First-principles data

| Compound | Space group | System | Functional | Volume [Å³/atom] | experiment |
|---|---|---|---|---|---|
| GeSe | P63mc, hexagonal | - | DFT (LDA) | 27 | GeSe (Pnma): volume = 22.91 Å³/atom (diffraction) |
| ZrCrN2 | R-3m, rhombohedral | under 6 GPa pressure | PET-OMat-S (machine-learned potential) | 10 | - |
| beta-cristobalite SiO2 | I-42d, tetragonal | under 2.5 GPa pressure | Vashishta (force field) | 13 | SiO2 (P3221) at ambient pressure: volume = 12.55 Å³/atom (diffraction) |
| ilmenite ZnSnO3 | - | - | MACE-MPA-0 (machine-learned potential) | 12 | - |